SbI3, two-dimensional crystal by PBE (remark: without LO-TO splitting) -> highest-frequency Γ mode without LO–TO splitting 171 cm-1
KZrPBr2 (No. 187) by PET-MAD-S 1.6 (machine-learned potential) (remark: without LO-TO splitting) -> highest-frequency Γ mode without LO–TO splitting 331 cm-1
hcp Pt (No. 194) by PBE (remark: without LO-TO splitting) -> highest-frequency Γ mode without LO–TO splitting 175 cm-1
WSeTe, sheet, +2.25% uniaxial strain along a shortest lattice vector by PBEsol (remark: without LO-TO splitting) -> highest-frequency Γ mode without LO–TO splitting 280 cm-1
ScInO3 (No. 161) by PBE (remark: without LO-TO splitting) -> highest-frequency Γ mode without LO–TO splitting 606 cm-1
MgCdZn4O6 (No. 10) by MACE-MPA-0 (machine-learned potential) (remark: without LO-TO splitting) -> highest-frequency Γ mode without LO–TO splitting 529 cm-1
TiSi2 (Fm-3m) by MACE-MPA-0 (machine-learned potential) (remark: without LO-TO splitting) -> highest-frequency Γ mode without LO–TO splitting 286 cm-1
ordered Sn0.5Ge0.5 (No. 51), shear strain of +1.5% between the [100] and [010] directions by GFN1-xTB (tight binding) (remark: without LO-TO splitting) -> highest-frequency Γ mode without LO–TO splitting 227 cm-1
LiPbBi (No. 216) by r2SCAN (remark: without LO-TO splitting) -> highest-frequency Γ mode without LO–TO splitting 165 cm-1
Al4NPAs2 (Cm) by PET-OMat-S (machine-learned potential) (remark: without LO-TO splitting) -> highest-frequency Γ mode without LO–TO splitting 619 cm-1
BaZrO3 (No. 140) by SevenNet-0 (machine-learned potential) (remark: without LO-TO splitting) -> highest-frequency Γ mode without LO–TO splitting 777 cm-1 [experimental value: BaZrO3 (cubic perovskite, Pm-3m): highest zone-centre phonon = 520 cm⁻¹ (ceramic, IR spectroscopy)]
CuAu-ordered In0.5Ga0.5P (No. 115), +0.75% strain applied along the [110] axis by PBEsol (remark: without LO-TO splitting) -> highest-frequency Γ mode without LO–TO splitting 336 cm-1 [experimental value: unstrained In0.5Ga0.5P (alloy, F-43m): highest zone-centre phonon = 372 cm⁻¹ (infrared transmission)]
In2AlP2Sb (No. 119), biaxially strained by +1.5% in the (001) plane, cell otherwise fixed by PET-MAD-S 1.6 (machine-learned potential) (remark: without LO-TO splitting) -> highest-frequency Γ mode without LO–TO splitting 371 cm-1
Ba2LaVO6 (C2/m) by SevenNet-0 (machine-learned potential) (remark: without LO-TO splitting) -> highest-frequency Γ mode without LO–TO splitting 710 cm-1
AuPdNi2 (No. 119) by PET-OMat-S (machine-learned potential) (remark: without LO-TO splitting) -> highest-frequency Γ mode without LO–TO splitting 216 cm-1
VNi2 (No. 139), same cell size and shape as TaNi2 by PBE (remark: without LO-TO splitting) -> highest-frequency Γ mode without LO–TO splitting 218 cm-1